Crystal  Space group  Case  Theory  Remark  Result  experimental value
Cu2GeSeS2  Cc  (010) surface  r2SCAN+rVV10  -  surface energy σ 0.62 J m⁻²  -
Cr<sub>2</sub>GaC MAX phase  -  -  DFT (LDA)  -  K<sub>0</sub> 218 GPa  bulk modulus = 188 GPa (powder, synchrotron XRD in a diamond anvil cell to 50 GPa)
ErTa<sub>3</sub>O<sub>9</sub>  P2<sub>1</sub>/m  -  hybrid DFT (HSE06)  4f levels left out  computed minimum direct energy gap 5.11 eV; computed band-gap energy (incl. SOC) 4.89 eV  -
Y<sub>10</sub>Sn<sub>3</sub>Sb<sub>3</sub>  P-62m  -  r2SCAN+rVV10  -  elongation of the equilibrium morphology 1; equilibrium crystal shape (ECS) flatness 1.132; Wulff area fraction of the main facet family 38 %; area-averaged γ of the equilibrium crystal shape (ECS) 1.24 J m⁻²; 5 nm particle formation energy -0.739 eV/atom; equilibrium crystal shape (ECS) sphericity Ψ 0.96  -